Compound & Space group & System & Functional & Remark & Result & experiment \\
\hline
AlMo₃Si₂ON₈H₃ (010) surface & Cm & - & r²SCAN+D4 & - & surface energy 3.22 J/m² & - \\
Mn2Pd9I & P-4m2 & - & r2SCAN & the magnetic order is undecided & largest atomic moment 4.20 μB; magnetisation 0.00 T; size of the spin polarisation at Fermi level 0.00 %; lead of parallel spins over the best other order -34 meV per magnetic atom & - \\
CaIn₂Se₄ (131) surface & Fddd & - & r²SCAN+rVV10 & - & surface energy 0.52 J/m² & - \\
Ca₃SbBO₃ & P6₃/mmc & nitrogen on the oxygen site & r²SCAN, against HSE06's band edges & - & dopant acceptor level above the valence-band top 0.54 eV; defect's deepest level, from the nearer band edge 0.54 eV & - \\
Tl₃AsSe₃ & R3m & - & r²SCAN+rVV10 & - & bulk modulus 25 GPa & - \\
AgCd2BS4 & I-42m & - & r2SCAN & - & volume 20.6 Å³ per atom & - \\
ReAl₂Si & P4₂/mnm & - & r²SCAN+rVV10 & - & density 6.33 g/cm³; energy above competing phases 193 meV/atom; cohesive energy 5.28 eV/atom & - \\
Ba₃Cu₂Ge₂O₃ & I4/mmm & - & r²SCAN+rVV10 & - & formation energy -1.68 eV per atom & - \\
HfSnO₄ & P2/c & - & HSE06 & - & theoretical least direct gap 5.31 eV; theoretical band gap with spin-orbit coupling 5.27 eV; density 8.29 g/cm³; energy above competing phases 28 meV/atom & - \\
Si₂(CN₂)N₂ & Aea2 & - & HSE06 & - & theoretical band gap 5.77 eV & - \\
CuTcO4 & Fd-3m & - & r²SCAN+U+rVV10 & - & shear modulus 12 GPa; Young's modulus 34 GPa & - \\
ThRu₂Ga₂ & Fddd & - & r2SCAN & - & density 10.15 g/cm³; energy above competing phases -21 meV/atom; states at Fermi level 0.31 per eV per atom & - \\
K₄ZnO₃ (101) surface & P-1 & - & r2SCAN & - & surface energy 0.40 J/m² & - \\
Ag₆BiO₈ & Fm-3m & - & r²SCAN+rVV10 & - & formation energy -0.33 eV per atom & - \\
Ni₆PtGa & Fm-3m & - & r2SCAN & - & magnetic moment 0.43 μB per atom & - \\
MgPtTe & F-43m & - & r2SCAN & - & density 8.98 g/cm³; energy above competing phases 78 meV/atom; cohesive energy 3.95 eV/atom; states at Fermi level 0.13 per eV per atom & - \\
Ag₂Te₂S & C2/m & - & r²SCAN+rVV10 & - & shear modulus 8 GPa; Young's modulus 23 GPa & - \\
Na4LiCu5O6F2 & P21/m & - & r2SCAN & - & bulk modulus 43 GPa & - \\
Mn₈CoPt₇ & I4/mmm & - & r2SCAN & - & theoretical band gap 0.00 eV & - \\
Al₂₃VTe₁₂S₂₄ & P1 & - & r2SCAN & the magnetic order is undecided & largest atomic moment 1.73 μB; magnetisation 0.02 T; lead of parallel spins over the best other order 0.0 meV per magnetic atom & - \\
tapiolite-(Mn) (MnTa₂O₆) & - & - & PBE0 & - & volume 11.8 Å³ per atom & MnTa2O6 (Pbcn): volume = 11.71 Å³/atom (diffraction) \\
Co₄Ge₃As & R3 & - & r2SCAN & - & shear modulus 61 GPa; Young's modulus 159 GPa & - \\
CaGeO₃ & C2/c & - & HSE06 & - & theoretical least direct gap 5.07 eV; theoretical band gap with spin-orbit coupling 4.95 eV & - \\
SrMgPI & P3m1 & - & r2SCAN & - & shear modulus 18 GPa; Young's modulus 47 GPa & - \\